{"formula": "BiAlPAs", "sg": "P3m1", "xc": "PET-OMAD-S (machine-learned potential)", "remark": "without LO-TO splitting", "highest-frequency Γ mode without LO–TO splitting [cm-1]": 364}
{"formula": "WMoO6", "sg": "P4mm", "case": "at 4.5 GPa", "xc": "DFT (PBE)", "remark": "without LO-TO splitting", "highest-frequency Γ mode without LO–TO splitting [cm-1]": 1016}
{"formula": "W2SSeTe2", "sg": "P3m1", "case": "+3% biaxial strain in the (0001) plane", "xc": "rev-vdW-DF2", "remark": "without LO-TO splitting", "highest-frequency Γ mode without LO–TO splitting [cm-1]": 367}
{"formula": "hexagonal WSi2", "sg": "P6222", "case": "-3% biaxial strain in the (0001) plane", "xc": "DFT (PBE)", "remark": "without LO-TO splitting", "highest-frequency Γ mode without LO–TO splitting [cm-1]": 450, "measured": "WSi2 (I4/mmm): highest zone-centre phonon = 450 cm⁻¹ (film, Raman scattering)"}